DFT results

| compound | space group | case | method | remark | result | measured |
|---|---|---|---|---|---|---|
| AuHfHgLi₃ | P3m1, No. 156 | - | vdW-DF-cx | doubtful: it includes the strain energy of another functional's geometry | excess enthalpy over a mechanical mixture of C2/m HfAu₄Hg and C2/m HfLi₄Hg -242.5 meV atom⁻¹ | - |
| CGaMnTi | P6₃mc, No. 186 | neutral Mnᵢ defect, calculated in a cell of 32 atoms | DFT (PBEsol) | - | maximum host-atom displacement 1.744 Å | - |
| Ti4Ir2Co4NiPtAl4 | I-42m | - | PET-OMat-S (machine-learned potential) | - | V/N 13.5 Å³ per atom | - |
| FeSi | Pm-3m | Sn substituting for Fe, 12.5% Sn | DFT (PBEsol) | - | density of states N(E) averaged over approximately E_F ± 0.4 eV 0.613 states/eV per atom; spin polarization near the Fermi level 31.80 %; net spin magnetisation per cell 2.314 μ_B; maximum site-projected spin moment 0.721 μ_B | - |
| O₆Ra₂TaTl | Fm3̄m, No. 225 | Zn_Tl defect, substitution level 1/4 | PBEsol+U | doubtful: the moment doesn't fit the electron count, so bands are partly filled on this k-mesh | net spin magnetisation per cell 0.828 μ_B; maximum site-projected spin moment 0.054 μ_B | - |
| AgAlSe2 | R-3m | neutral Se vacancy, 28-atom cell | DFT (r2SCAN) | - | average outward displacement of the defect's nearest neighbors -0.374 Å; maximum host-atom displacement 2.466 Å | - |
| K2Ag2GeSe4 | Fddd | (010) surface, 13.7 Å film | DFT (r2SCAN) | - | IP 5.29 eV | - |
| CoPt7 | Fm-3m | - | OFR2 | - | computed bandgap 0.00 eV | - |
| stannite-type Cu₂HgS₄Sn | - | - | HSE12 | - | computed bandgap 1.07 eV | band gap = 0.9 eV (powder, diffuse reflectance) |
| O₃SnTi | P2₁/m, No. 11 | - | r²SCAN+rVV10 | - | formation energy -2.55 eV atom⁻¹ | - |
| rock-salt SY | Fm3̄m, No. 225 | Te_S defect, substitution level 1/16 | PET-OMat-S (machine-learned potential) | - | substitutional energy 2.05 eV | - |
| CaLa₂N₄Th(100) surface | I4/mmm, No. 139 | thickness t = 10.2 Å | hybrid DFT (HSE06) | - | surface energy γ 0.65 J m⁻² | - |
| Ge₄Ir₃La₂Mg | C222, No. 21 | Pb_Ge defect (site 1 of 3), substitution level 1/12 | DFT (PBEsol) | - | density of states N(E) averaged over approximately E_F ± 0.4 eV 0.581 states/eV per atom | - |
| Sc5Ga2Si | Fmmm | neutral Sc vacancy (11-fold site), 32-atom cell | OFR2 | - | density of states N(E) averaged over approximately E_F ± 0.4 eV 0.931 states/eV per atom | - |
| MnSbO4 | P2/c | - | SevenNet-0 (machine-learned potential) | - | V/N 11.5 Å³ per atom | - |
| CCoZr(101̄0) surface | P6̄2m, No. 189 | thickness t = 10.3 Å | DFT (r2SCAN) | - | magnetization M 0.33 μ_B/atom | - |
| marcasite-type Bi₂Pt(001) surface | - | thickness t = 10.4 Å | DFT (r2SCAN) | - | average nearest-neighbor distance 2.702 Å; extent of the slab's atomic coordinates along the surface normal 8.409 Å; shortest interatomic distance 2.643 Å | - |
| C₃Nb₂V₂(001) surface | C2/m, No. 12 | thickness t = 5.0 Å | HSE03 | - | electron work function 3.97 eV | - |
| GeMgRh₄Zn₂ | P4/mmm, No. 123 | Ni_Zn defect (site 2 of 2), substitution level 1/8 | DFT (r2SCAN) | - | unit-cell parameter a 4.241 Å; unit-cell parameter c 6.033 Å; average distance from the impurity site to the 8 nearest atoms 2.619 Å; ΔV_atom/V_atom -0.375 % | - |
| Al₂B₂CoMn₂ | Cmmm, No. 65 | - | DFT (r2SCAN) | - | unit-cell parameter a 2.852 Å; length of lattice vector b 16.69 Å; unit-cell parameter c 2.829 Å; ρ 6.030 g/cc; average nearest-neighbor distance 2.102 Å; shortest interatomic distance 1.744 Å | - |
| CdTe₂Zn | P4̄m2, No. 115 | Mn_Zn defect, substitution level 1/8 | hybrid DFT (HSE06) | - | unit-cell parameter a 4.511 Å; unit-cell parameter c 12.72 Å; average distance from the impurity site to the 4 nearest atoms 2.761 Å; ΔV_atom/V_atom 0.705 % | - |
| ZrTiAg | I4mm | - | hybrid DFT (HSE06) | - | computed bandgap 0.00 eV | - |
| Ag₃AuMg₂Sr₂Zn₂ | C2, No. 5 | - | PET-MAD-S 1.6 (machine-learned potential) | - | bulk modulus B_0 48 GPa | - |
| La2CuO4 | Cmce | P substituting for O (6-fold site), 1 in 16 | DFT (PBEsol) | - | substitutional energy 4.53 eV | - |